crystal  space group  system  method  remark  volume per atom [A^3/atom]  experimental value
SrLiFeO3  P2/m  -  SevenNet-0 (machine-learned potential)  -  13.9  -
cubic Ag$_{2}$Se  Fm$\bar{3}$m  -1.2% (001) biaxial strain  r2SCAN meta-GGA  -  21.7  unstrained Ag2Se (P212121): volume = 19.86 Å³/atom (290 K, diffraction)
rocksalt TiN  Fm$\bar{3}$m  -  MACE-MPA-0 (machine-learned potential)  -  9.5  volume = 9.49 Å³/atom (diffraction)
monoclinic KYAg$_{8}$  C2/m  -1.5% (001) biaxial strain  MACE-MPA-0 (machine-learned potential)  -  23.0  -
stannite Cu2CdGeSe4  I-42m  -0.75% biaxial strain in the (110) plane  GGA-PBEsol  -  22.5  -
polarite (BiPd)  -  -  GGA-PBE  -  22.0  volume = 20.90 Å³/atom (diffraction)
orthorhombic ordered Hf$_{0.75}$Zr$_{0.25}$Se$_{2}$  Amm2  -1.5% (001) biaxial strain  GGA-PBEsol  -  22.6  -
α-V$_{2}$O$_{5}$  -  -1.5% (100) biaxial strain  DFT-LDA  doubtful: it relaxed to a cell whose proportions differ from the given one's by over 8%  11.4  unstrained V2O5 (Pmmn): volume = 12.65 Å³/atom (diffraction)
tetragonal FeCo$_{6}$Pt$_{7}$  P4/mmm  -0.5% (001) biaxial strain  EAM (force field)  -  12.8  -
monoclinic ordered InP$_{0.875}$As$_{0.125}$  Cm  -  PET-OMAD-S (machine-learned potential)  -  25.9  -
RbFe2P6O18  P-1  -  PBE+U  -  14.9  -
tetragonal AlSb  I$\bar{4}$m2  -  PBEsol+D3(BJ)  -  21.7  AlSb (F-43m): volume = 28.86 Å³/atom (diffraction)